DFT results

DFT (PBEsol) run on rubidium zinc fluoride (RbZnF3) in Pm-3m, No. 221, using the RbCdF3 cell parameters (remark: without LO-TO splitting) finished: highest-frequency Γ mode without LO–TO splitting = 226 cm-1
EAM (force field) run on Al4CoPt in I422, No. 97 (remark: doubtful: it relaxed to a cell whose proportions differ from the given one's by over 8%; without LO-TO splitting) finished: highest-frequency Γ mode without LO–TO splitting = 286 cm-1
DFT (PBEsol) run on zirconium titanate (ZrTiO4) in I-4m2, No. 119, (001) in-plane biaxial strain of -3% (remark: without LO-TO splitting) finished: highest-frequency Γ mode without LO–TO splitting = 715 cm-1 [observed: unstrained ZrTiO4 (zirconium titanate, Zr/Ti disordered, Pbcn): highest zone-centre phonon = 790 cm⁻¹ (powder, Raman spectroscopy)]
MACE-MPA-0 (machine-learned potential) run on Ba2VSbO6 in P4/mmm (remark: without LO-TO splitting) finished: highest-frequency Γ mode without LO–TO splitting = 536 cm-1
SevenNet-l3i5 (machine-learned potential) run on O3S3Y4 in P2/m, No. 10 (remark: without LO-TO splitting) finished: highest-frequency Γ mode without LO–TO splitting = 450 cm-1
DFT (PBE) run on zincblende cuprous chloride (remark: without LO-TO splitting) finished: highest-frequency Γ mode without LO–TO splitting = 134 cm-1 [observed: highest zone-centre phonon = 173 cm⁻¹ (single crystal, 80 K, Raman)]
DFT (PBE) run on GeScY in I4/mmm, No. 139 (remark: without LO-TO splitting) finished: highest-frequency Γ mode without LO–TO splitting = 243 cm-1
PET-OMat-S (machine-learned potential) run on AlBi2O6Ru in Pmm2, No. 25 (remark: without LO-TO splitting) finished: highest-frequency Γ mode without LO–TO splitting = 659 cm-1
DFT (PBEsol) run on C2SiTi in P3m1, No. 156, using the HfSiC2 cell parameters (remark: without LO-TO splitting) finished: highest-frequency Γ mode without LO–TO splitting = 699 cm-1
PET-MAD-S 1.6 (machine-learned potential) run on AsMg3P in Cmme, No. 67 (remark: without LO-TO splitting) finished: highest-frequency Γ mode without LO–TO splitting = 380 cm-1
PET-OMat-S (machine-learned potential) run on Cd3PSb in Cmme, No. 67 (remark: without LO-TO splitting) finished: highest-frequency Γ mode without LO–TO splitting = 244 cm-1
DFT (PBEsol) run on GeSi3 in R3m, No. 160, (0001) in-plane biaxial strain of -0.75% (remark: without LO-TO splitting) finished: highest-frequency Γ mode without LO–TO splitting = 499 cm-1 [observed: Si0.75Ge0.25 (diamond-type random alloy, Fd-3m): highest zone-centre phonon = 502 cm⁻¹ (film, 300 K, Raman scattering)]